rock-salt SnTe (space group Fm-3m), (1 1 0) slab, d_slab = 13.6 Å / HSE06@PBE / computed smallest direct gap: 0.781 eV [measured: bulk SnTe (rock salt, Fm-3m): band gap 0.18 eV]
LaMnSi2 (space group Cmcm), (001) surface, 6.0 Å film / GGA-PBE / density of states within about 0.2 eV of the Fermi level: 0.532 states/eV per atom / spin polarisation near the Fermi level: -30.16 % / largest spin moment on one atom: 2.982 μB
Zn2SSe (space group R3m), (11-20) surface, 5.8 Å film / HSEsol / computed band gap: 3.04 eV
ordered In0.25Ga0.75Sb (space group R3m), Hg incorporated on the Ga sublattice (site 2 of 3), 1 out of 12 / LDA / substitution energy: 0.63 eV
Pt2S7SeSn2 (space group Cm), atomically thin sheet, thickness of 2 layers / r2SCAN+D3(BJ) / mean electron effective mass: 0.78 electron masses
PbTiO3 (space group Cmm2), F substituting for O (2-fold site), under +1% of biaxial strain in the (110) plane, 1 in 18 / GGA-PBE / lattice constant a: 5.438 Å / lattice constant b: 5.481 Å / lattice constant c: 4.802 Å / mean distance from the doped site to its 2 nearest neighbours: 2.117 Å / change in volume per atom: 0.422 %
Ge2HfO8Zr (space group I-4), P incorporated on the O sublattice (site 1 of 2), 1 out of 16 / GGA-PBEsol / computed widest gap near the Fermi level: 1.094 eV / computed gap between filled and empty levels: 0.000 eV
YTiAl2O6 (space group R3), Pb substituting for Al (site 1 of 2), 25% Pb / B3LYP / net spin moment of the cell: 1 μB
Mo2S2SeTe (space group Pm), sheet, 2 layers / PBE+D3(BJ) / computed band gap: 0.78 eV
AlGa5Se6, neutral vacancy on the Ga sublattice (site 3 of 3) in a sheet, 36-atom simulation cell / GGA-PBE / computed widest gap near the Fermi level: 1.574 eV / computed gap between filled and empty levels: 0.073 eV
InGaSeTe (space group P3m1) / PBE+D3(BJ) / volume: 29.5 Å³ per atom
Heusler Co2FeGe (space group Fm-3m), (1 1 0) slab, d_slab = 8.0 Å / LDA / density of states within about 0.2 eV of the Fermi level: 0.676 states/eV per atom / spin polarisation near the Fermi level: -25.20 % / largest spin moment on one atom: 2.922 μB
ordered Mg0.5Zn0.5O (space group P4/mmm), neutral F interstitial defect, 32-atom simulation cell / HSE (remark: doubtful) / computed widest gap near the Fermi level: 2.652 eV [measured: Mg0.5Zn0.5O (alloy, P63mc): band gap 4.5 eV (film)]
GeMnPd, (10-10)-oriented slab, ca. 10 Å thick, outermost palladium exchanged for platinum / GGA-PBEsol / density of states within about 0.2 eV of the Fermi level: 0.496 states/eV per atom / spin polarisation near the Fermi level: -31.21 % / largest spin moment on one atom: 3.601 μB
Al4As2GaP3 (space group Cm), neutral vacancy on the As sublattice (next to 1 Al and 3 Ga), 30 atoms per supercell, pure elements as reference / PBE+D3 (remark: doubtful: it includes the strain energy of another functional's geometry) / formation energy: 3.11 eV
hexagonal diamond Si (space group P63/mmc), (0001) surface, 12.7 Å film, hydrogen-capped / HSE / electron affinity: 3.56 eV
LaO4Ta (space group I-4m2), (1 0 0) slab, d_slab = 10.0 Å / GGA-PBEsol / electron affinity: 3.22 eV
ScInN2 (space group R-3m), (10-10) surface, 5.6 Å film / LDA / work function: 4.68 eV
KLaO6Ti2 (space group P4/mmm), Ca incorporated on the K sublattice, 1 out of 4 / LDA / lattice constant a: 3.851 Å / lattice constant c: 7.729 Å / mean distance from the doped site to its 12 nearest neighbours: 2.727 Å / change in volume per atom: -0.271 %
BiInO3 (space group Pnma), (1 0 0) slab, d_slab = 12.2 Å / GGA-PBEsol (remark: doubtful: it includes the strain energy of another functional's geometry) / surface energy: 0.85 J/m²
Al3Zr (space group C2/m), Ge incorporated on the Al sublattice (site 2 of 3), 1 out of 24 / GGA-PBEsol / density of states within about 0.4 eV of the Fermi level: 0.280 states/eV per atom
Al3AsIn2P4 (space group Imm2) / PET-OMat-S (machine-learned potential) (remark: without LO-TO splitting) / highest zone-center phonon frequency: 424 cm⁻¹
In3Ru (space group P4_2/mnm) / GGA-PBE / formation energy: -0.14 eV per atom
AsP3Te4Th4 (space group I-42m) / SevenNet-l3i5 (machine-learned potential) / formation energy: -1.19 eV per atom